Computed values

Calculations on YCdRbBr3Cl3 (P1, no. 1) with r2SCAN yield a volume of 35.2 Å³ per atom.
With r²SCAN+D3(BJ)-ATM, we obtain for the barium bismuth niobium oxide Ba2BiNbO6 (R-3, no. 148) (+2% (0001) biaxial strain) a volume of 16.0 Å³ per atom.
With r2SCAN, we obtain for the magnesium silver indium selenide Mg2AgInSe4 (I-42m, no. 121) (under an applied pressure of 3 GPa) a volume of 25.7 Å³ per atom.
Calculations on the barium zirconium selenide Ba6ZrSe8 (Fm-3m, no. 225) with PET-OMAD-S (machine-learned potential) yield a volume of 35.7 Å³ per atom.
Calculations on ZrAuAl intermetallic (P-6m2, no. 187) with r2SCAN yield a volume of 18.5 Å³ per atom.
With PBEsol, we obtain for La3FeIn intermetallic (P4mm, no. 99) a volume of 27.9 Å³ per atom.
With HSE06+D3(BJ), we obtain for BiIn3Se6 (Pm) a volume of 25.2 Å³ per atom.
Calculations on Ta3Mo intermetallic (Cmmm, no. 65) with EAM (force field) yield a volume of 17.3 Å³ per atom.
With HSE06, we obtain for CoNi8 intermetallic (I4/mmm, no. 139) a volume of 11.2 Å³ per atom.
Calculations on the titanium manganese telluride TiMnTe4 (P-3m1, no. 164) (under an applied pressure of 1 GPa) with rVV10 yield a volume of 26.5 Å³ per atom.
With vdW-DF3-opt2, we obtain for HfTi2Zn3 intermetallic (P4/mmm, no. 123) a volume of 15.8 Å³ per atom.
With GFN1-xTB (tight binding), we obtain for indium monophosphide (-1% (110) biaxial strain) a volume of 26.4 Å³ per atom. In experiments on unstrained InP (F-43m), the volume is 25.27 Å³/atom (diffraction).
Calculations on Cu2GeSe2Te (Imm2, no. 44) with PET-MAD-S 1.6 (machine-learned potential) yield a volume of 23.2 Å³ per atom.
With r2SCAN, we obtain for zirconium orthogermanate (Cmmm, no. 65) (under an applied pressure of 2 GPa) a volume of 11.1 Å³ per atom. In the lab, ZrGeO4 (I41/a) at ambient pressure shows a volume of 10.41 Å³/atom (diffraction).
With SevenNet-l3i5+D3(BJ) (machine-learned potential), we obtain for AlLaCO (R-3m, no. 166) a volume of 15.0 Å³ per atom.
Calculations on the tantalum nickel aluminum germanide Ta2Ni4Al5Ge (I4/mmm, no. 139) with SevenNet-0 (machine-learned potential) yield a volume of 13.8 Å³ per atom.
Calculations on the magnesium tin selenide MgSn4Se5 (R-3m, no. 166) (+1% (0001) biaxial strain) with PBEsol yield a volume of 25.5 Å³ per atom.
Calculations on KSc2BiO6 (R3) (at 8 GPa) with r²SCAN+D3(BJ) yield a volume of 12.6 Å³ per atom.
Calculations on Ca2CdI6 (P-31m) with LDA yield a volume of 35.9 Å³ per atom.
Calculations on Al2Ga3PAs4 (R3m, no. 160) (uniaxial [11-20] strain of -1.6%) with PBEsol yield a volume of 22.0 Å³ per atom.
With LDA, we obtain for Ti3S2Te4 (P3m1) a volume of 22.5 Å³ per atom.
Calculations on Li2NaBrI2 (I4/mmm, no. 139) with r2SCAN yield a volume of 27.1 Å³ per atom.
With r²SCAN+SOC, we obtain for W2LaSi2C (P4/mmm, no. 123) a volume of 16.4 Å³ per atom.
With HSE06, we obtain for the barium lanthanum telluride BaLaTe2 (C2/m, no. 12) a volume of 37.8 Å³ per atom.